When cubic SrF2 (space group Fm-3m) is calculated with GGA-PBEsol, the lattice constant a is 5.758 Å. As measured, SrF2 (Fm-3m) has a = 5.792 Å (cubic).

We ran r2SCAN+rVV10 on HoIr (space group Pm-3m) and found that its lattice constant a is 3.371 Å. In experiments on HoIr (Pm-3m), a = 3.383 Å (CsCl type).

When orthorhombic Cu3SbSe3 (space group Pnma, orthorhombic) is calculated with optB86b-vdW, the lattice constant a is 7.889 Å, the lattice constant b is 10.417 Å and the lattice constant c is 6.954 Å. As measured, Cu3SbSe3 (Pnma) has a = 7.987, b = 10.614, c = 6.837 Å (diffraction, on the paper's own axes).

When zinc-blende BSb is calculated with r2SCAN+rVV10, the lattice constant a is 5.235 Å.

When wurtz-stannite AgCd2GaS4 is calculated with optB88-vdW, the lattice constant a is 8.210 Å, the lattice constant b is 6.965 Å and the lattice constant c is 6.682 Å. In experiments on AgCd2GaS4 (Pmn21), a = 8.139, b = 6.939, c = 6.601 Å (on the paper's own axes).

We ran HSEsol on orthorhombic BCMo2 (space group Cmcm, orthorhombic) and found that its lattice constant a is 3.063 Å, its lattice constant b is 17.234 Å and its lattice constant c is 3.030 Å.

When orthorhombic GeMg2Se4 (space group Pnma, orthorhombic) is calculated with optB88-vdW, the lattice constant a is 13.550 Å, the lattice constant b is 7.879 Å and the lattice constant c is 6.383 Å.

When Ni (space group Fm-3m) is calculated with PBE0, the lattice constant a is 3.509 Å. As measured, Ni (Fm-3m) has a = 3.52 Å.

When Nb3Se5Cl7 (space group P21/m) is calculated with rev-vdW-DF2, the lattice constant a is 7.606 Å, the lattice constant b is 12.656 Å, the lattice constant c is 8.076 Å and the cell angle β is 107.01 degrees.

When β-NaFeO2-type GaLiSe2 is calculated with rVV10, the lattice constant a is 6.971 Å, the lattice constant b is 8.301 Å and the lattice constant c is 6.671 Å. Experiment gives GaLiSe2 (Pna21) a = 6.832, b = 8.237, c = 6.535 Å (diffraction, on the paper's own axes).

We ran vdW-DF3-opt2 on FeB-type LaSi (space group Pnma) and found that its lattice constant a is 8.422 Å, its lattice constant b is 3.985 Å and its lattice constant c is 6.005 Å. Measurements on it find a = 8.38, b = 3.99, c = 6.02 Å (diffraction, on the paper's own axes).

We ran HSE06 hybrid DFT on tetragonal BiBrO (space group P4/nmm, tetragonal) and found that its lattice constant a is 3.905 Å and its lattice constant c is 9.183 Å. As measured, it has a = 3.923, c = 8.105 Å (tetragonal).

When δ-H2Ti is calculated with revPBE, the lattice constant a is 4.445 Å. When it is measured, a = 4.458 Å (fcc, X-ray diffraction).

We ran r2SCAN meta-GGA on Rh2O3 (space group R-3c) and found that its lattice constant a is 5.145 Å and its lattice constant c is 13.901 Å. In experiments on Rh2O3 (R-3c), a = 5.11, c = 13.83 Å (D5_1 type (corundum)).

When B20 FeGe (space group P213, cubic) is calculated with PBE+D3, the lattice constant a is 4.612 Å. As measured, FeGe (P213) has a = 4.7 Å (cubic B20).

We ran vdW-DF-cx on orthorhombic Bi2Fe4O9 (space group Pbam, orthorhombic) and found that its lattice constant a is 7.912 Å, its lattice constant b is 8.451 Å and its lattice constant c is 5.942 Å. As measured, Bi2Fe4O9 (Pbam) has a = 7.975, b = 8.441, c = 6.004 Å (orthorhombic Pbam, 200 K, neutron powder diffraction, on the paper's own axes).

We ran AM05 on spinel CdIn2O4 (space group Fd-3m, cubic) and found that its lattice constant a is 9.200 Å. Experimentally, it has a = 9.166 Å (diffraction).

We ran GGA-PBE on berthierite (FeS4Sb2) and found that its lattice constant a is 11.292 Å, its lattice constant b is 3.638 Å and its lattice constant c is 13.839 Å. Experiment gives FeS4Sb2 (Pnma) a = 11.423, b = 3.765, c = 14.174 Å (diffraction, on the paper's own axes).

We ran r2SCAN+D3 on tetragonal CuGd2O4 (space group I4/mmm, tetragonal) and found that its lattice constant a is 3.868 Å and its lattice constant c is 11.799 Å. In the lab, it shows a = 3.89, c = 11.85 Å (tetragonal).

When C15 Zn2Zr (space group Fd-3m, cubic) is calculated with r2SCAN meta-GGA, the lattice constant a is 7.357 Å. In the lab, it shows a = 7.381 Å (MgCu2 type).

We ran r2SCAN meta-GGA on monoclinic CuGa3K2Se6 (space group C2/c, monoclinic) and found that its lattice constant a is 11.057 Å, its lattice constant b is 11.091 Å, its lattice constant c is 20.827 Å and its cell angle β is 97.60 degrees.

When FeGa3 (space group P42/mnm) is calculated with GGA-PBEsol, the lattice constant a is 6.179 Å and the lattice constant c is 6.465 Å. When FeGa3 (P42/mnm) is measured, a = 6.265, c = 6.559 Å (295 K, X-ray powder diffraction).

We ran r2SCAN+rVV10 on orthorhombic Ag8Se6Sn (space group Pmn21, orthorhombic) (remark: it relaxed far from the starting structure) and found that its lattice constant a is 7.978 Å, its lattice constant b is 7.766 Å and its lattice constant c is 10.927 Å. Measurements on Ag8Se6Sn (Pmn21) find a = 7.917, b = 7.822, c = 11.045 Å (diffraction, on the paper's own axes).

We ran SCAN on D019 YAl3 (space group P63/mmc) and found that its lattice constant a is 6.302 Å and its lattice constant c is 4.540 Å. Experimentally, YAl3 (P63/mmc) has a = 6.276, c = 4.582 Å.

When CdI2-type TiCl2 (space group P-3m1) is calculated with MS2, the lattice constant a is 3.663 Å and the lattice constant c is 6.290 Å. Experimentally, it has a = 3.561, c = 5.875 Å.

We ran HSE06+D3 on EuCdGeS4 (space group Ama2) and found that its lattice constant a is 10.103 Å, its lattice constant b is 10.018 Å and its lattice constant c is 6.389 Å.

We ran vdW-DF2 on BaTiSi3O9 (space group P-6c2) and found that its lattice constant a is 6.778 Å and its lattice constant c is 9.949 Å. In the lab, BaTiSi3O9 (P-6c2) shows a = 6.641, c = 9.76 Å (benitoite).

We ran r2SCAN0 on FeB-type YNi (space group Pnma) and found that its lattice constant a is 6.990 Å, its lattice constant b is 4.191 Å and its lattice constant c is 5.430 Å. In experiments on it, a = 7.12 Å (single crystal, single-crystal rotation and Weissenberg X-ray photographs, on the paper's own axes).

When rock-salt CsH is calculated with BLYP, the lattice constant a is 6.596 Å. In experiments on it, a = 6.39 Å (powder, 300 K).

We ran revPBE+D3 on layered perovskite Nb2O7Sr2 (space group Cmc21, orthorhombic) and found that its lattice constant a is 3.966 Å, its lattice constant b is 26.723 Å and its lattice constant c is 5.758 Å. Measurements on Nb2O7Sr2 (Cmc21) find a = 3.933, b = 26.726, c = 5.683 Å (on the paper's own axes).

We ran r2SCAN0 on hematite (Fe2O3) and found that its lattice constant a is 5.012 Å and its lattice constant c is 13.678 Å. In experiments on it, a = 5.036, c = 13.749 Å (α, hematite).

When alpha-AgGaO2 is calculated with vdW-DF-cx, the lattice constant a is 2.992 Å and the lattice constant c is 18.613 Å. In the lab, AgGaO2 (R-3m) shows a = 2.989, c = 18.523 Å (3-layer polytype, powder XRD).